Computed values

Compound	Space group	System	Functional	Remark	Result	measured
C12H4N4S3	Pna21	at p = 4.5 GPa	DD-r2SCANH	-	theoretical energy gap 2.0 eV	-
PtNi3SiGe	P-6m2	-	HSE06	-	DOS near EF (about ±0.2 eV) 0.354 states/eV per atom	-
Pt7Zr2	C2/m	-	MACE-MPA-0 (machine-learned potential)	-	bulk modulus K 191 GPa	-
MoTaN	P4/nmm	under uniaxial strain of +2% in the [001] direction	PET-OMAD-S (machine-learned potential)	-	volume per atom 12 A^3/atom	unstrained MoTaN (P4/nmm): volume 12.34 Å³/atom (diffraction)
HgSn2Pb3Se6	C2/m	-	PBEsol	without LO-TO splitting	ω_max(Γ) 145 cm-1	-
Cu4NiRu5	P3m1	-	HSEsol	doubtful	maximum spin magnetic moment on a single atom 1.315 Bohr magnetons	-
AuSi4Sb2	C2/m	-1% (001) biaxial strain	HISS	-	theoretical energy gap 0.0 eV	-
VCsAs2O7	C2	+4.5% (010) biaxial strain	r²SCAN	-	longest V–X distance (X = first-shell neighbor) 2.152 Å; ε⊥ (normal to the (010) plane) -3.015 %	-
PdCoSrO6	P-31m	-	r²SCAN	doubtful: a missing or small moment may come from starting with too little spin, or none	DOS near EF (about ±0.4 eV) 0.620 states/eV per atom; spin polarization near EF -29.71 %; energy relative to the P312 ordering 18.25 meV/atom	-
TiIrGe	P-6m2	-	HSE06	-	Debye characteristic temperature from elastic data 373.0 K	TiIrGe (Pnma): Debye temperature 399 K (polycrystal, calorimetric, T^3 term of low-temperature specific heat)
Cu4O3	I41/amd	under uniaxial strain of -1.5% in the [100] direction	HSE06	doubtful	theoretical energy gap 1.9 eV	Cu4O3 (I41/amd): band gap 1.5 eV (film, optical absorption)
Co3Fe3Mn	Fmm2	-	PBEsol	-	bulk modulus K 215 GPa	-
NbAlSr2O6	P4/mmm	-	LDA	-	hole effective mass (harmonic mean over directions) 1.228 m₀	-
MnAu2Sn	Fm-3m	-	LDA	-	ΔHf 0.1 eV/atom	-
Mo2SnHfO10	P-1	-	HSE06	-	theoretical energy gap 4.5 eV	-
ZnCd3S3Te	P3m1	under uniaxial strain of -1% in the [11-20] direction	CAM-B3LYP	-	theoretical energy gap 3.1 eV	-
W3Mo3Si2	R32	+1% (0001) biaxial strain	SevenNet-l3i5 (machine-learned potential)	-	strain energy 2.471 meV/atom; avg. in-plane stress (+ = tension) 2.585 GPa	-
beta-BeO	-	+2% (100) biaxial strain	SCAN	-	electron effective mass 0.57 m₀	-
MnIrCoGe	F-43m	-	PET-OMat-S (machine-learned potential)	without LO-TO splitting	ω_max(Γ) 242 cm-1	-
Sr2FeTaO6	P4/mmm	-	r2SCAN+SOC	doubtful: the k-mesh, or the interpolation on it, may be too coarse	maximum spin magnetic moment on a single atom 3.993 Bohr magnetons	-
La2HfRh4Pb3	P-4m2	-	PBEsol	-	volume per atom 22 A^3/atom	-
Ge3Si3C2	Pm	+1.5% biaxial strain in the (001) plane	PBEsol	-	DOS near EF (about ±0.2 eV) 0.196 states/eV per atom; strain energy 3.668 meV/atom; avg. in-plane stress (+ = tension) 2.617 GPa	-
GeV2C2Sn	I-4m2	-	HISS	-	volume per atom 17 A^3/atom	-
Zr3CuP	Cmcm	-	BEEF-vdW	-	volume per atom 20 A^3/atom	-